DFT results

At the PBEsol level, orthorhombic scandium monogermanide in No. 63 ((100) in-plane biaxial strain of +1%, no out-of-plane cell relaxation) shows a density of states within about 0.2 eV of the Fermi level of 0.515 states/eV per atom, a mean Fermi velocity of 4.361 10⁵ m/s, an energy relative to the unstrained cell of 2.439 meV/atom and a mean in-plane stress, positive in tension of 2.244 GPa.
At the PBEsol level, a 2D sheet of SbInSe<sub>2</sub>Te (biaxial strain ε<sub>∥</sub> = +1%) (remark: doubtful) shows an ionization potential of 5.24 eV.
When unstrained BaTiO3 (Amm2) is measured, the volume is 12.87 Å³/atom (diffraction). At the PBEsol level, orthorhombic perovskite BTO ((010) plane strained biaxially by +0.75%) shows a volume of 12.8 Å³ per atom.
According to LDA, rhombohedral ScYN<sub>2</sub> in No. 166 (lattice parameters set to ScInN<sub>2</sub> values) has a density of states within about 0.2 eV of the Fermi level of 0.037 states/eV per atom.
At the r2SCAN+rVV10 level, cubic Li<sub>2</sub>RhGa in No. 216 shows a density of states within about 0.2 eV of the Fermi level of 0.310 states/eV per atom and a mean Fermi velocity of 8.250 10⁵ m/s.
At the SevenNet-l3i5+D3(BJ) (machine-learned potential) level, trigonal Al<sub>3</sub>NP<sub>2</sub> in No. 156 ((0001) in-plane biaxial strain of +3%, no out-of-plane cell relaxation) shows an energy relative to the unstrained cell of 16.88 meV/atom and a mean in-plane stress, positive in tension of 5.443 GPa.
At the r2SCAN level, orthorhombic TaTiSi<sub>2</sub> in No. 65 shows a volume of 15.1 Å³ per atom.
According to PBEsol, tetragonal Hg<sub>2</sub>SeS in No. 115 has a volume of 27.2 Å³ per atom.
At the rev-vdW-DF2 level, Ag2HfMoF12 in Cmmm (+2% uniaxial strain along [010], other dimensions held) shows an energy relative to the unstrained cell of 0.168 meV/atom and a uniaxial stress, positive in tension of 0.300 GPa.
According to PBE+D3, orthorhombic strontium stannate in No. 62 has a mean electron effective mass of 0.40 electron masses.
At the PBE level, hexagonal manganese(II) telluride in No. 194 (remark: not the ground state) shows a net magnetic moment of 2.07 μB per atom.
According to PBE+D4, trigonal InGa<sub>3</sub>Se<sub>4</sub> in No. 156 has a hole mass (harmonic mean over directions) of 0.182 m_e.
Experimentally, GaSb (F-43m) has a bulk modulus of 56 GPa (polycrystal, 298 K). According to PBEsol, zinc-blende gallium antimonide in No. 216 has a bulk modulus of 52 GPa.
According to PBEsol, LuInTa2O8 in P2 (-1.5% biaxial strain in the (001) plane) has a volume of 12.0 Å³ per atom.
According to MACE-MPA-0 (machine-learned potential), monoclinic Sc<sub>2</sub>GaAlO<sub>6</sub> in No. 8 has a volume of 11.1 Å³ per atom.
At the PBE level, orthorhombic Ba<sub>2</sub>Ca<sub>3</sub>Co<sub>2</sub>Sb<sub>6</sub> in No. 55 shows a largest spin moment on one atom of 1.110 μB.
At the PBE level, CdZn2O3 in Imm2 (on the lattice of MgZn2O3) shows a calculated band gap of 0.17 eV.
According to PBEsol, monoclinic TiTaVSi<sub>6</sub> in No. 3 ((001) plane strained biaxially by -1%) has a volume of 13.3 Å³ per atom.
At the r2SCAN+D3(BJ) level, IrCu in R-3m shows a formation energy of 0.10 eV per atom.
According to LDA, orthorhombic In<sub>3</sub>AlAs<sub>4</sub> in No. 25 has a formation energy of -0.28 eV per atom.
According to PET-OMat-S (machine-learned potential), tetragonal HfZr<sub>2</sub>VO<sub>8</sub> in No. 121 has a volume of 11.2 Å³ per atom.
According to PBEsol, Na2ScBiSb in P4/nmm (at 0.5 GPa) has a lattice constant a of 4.211 Å, a lattice constant c of 16.72 Å, a density of 4.724 g/cm³, a mean distance to the nearest neighbour of 3.022 Å, a shortest distance from Bi to its first shell of neighbours of 2.991 Å and a longest distance from Bi to its first shell of neighbours of 3.446 Å.
According to MACE-MPA-0 (machine-learned potential), monoclinic CoPdNi<sub>2</sub>Si<sub>8</sub> in No. 8 ((001) plane strained biaxially by +0.8%) has a volume of 14.1 Å³ per atom.
According to PET-MAD-S 1.6 (machine-learned potential), monoclinic In<sub>8</sub>N<sub>7</sub>As in No. 8 has a formation energy of -0.06 eV per atom.
At the MACE-MPA-0 (machine-learned potential) level, cubic CuCr<sub>4</sub>AlTe<sub>8</sub> in No. 216 (remark: without LO-TO splitting) shows a highest zone-center phonon frequency of 263 cm⁻¹.
According to rev-vdW-DF2, CrSBr in Pmmn (-1.6% uniaxial strain along [001]) has a longest distance from S to its first shell of neighbours of 2.395 Å and a mean transverse strain of 0.164 %.
According to PBE+D3(BJ), zinc-blende CdTe in F-43m has an energy relative to the wurtzite structure of -3.98 meV/atom.
According to PBEsol, monoclinic Sn<sub>6</sub>PbSi<sub>3</sub> in No. 8 (uniaxial ε_[100] = -4.5%, ε<sub>⊥</sub> = 0) has a calculated band gap of 0.00 eV.
At the PBEsol level, HgZn3S3Se in P3m1 shows a volume of 21.4 Å³ per atom.
According to PW91, tetragonal Sr<sub>2</sub>TiNbO<sub>6</sub> in No. 123 has a formation energy of -3.06 eV per atom.
At the PET-OMat-S (machine-learned potential) level, tetragonal TiAgPt<sub>2</sub> in No. 123 shows a volume of 15.9 Å³ per atom.
As measured, SbSBr (Pnma) has an optical gap of 2.22 eV (optical absorption). According to PBEsol, orthorhombic antimony sulfobromide in No. 62 has a calculated band gap of 1.53 eV.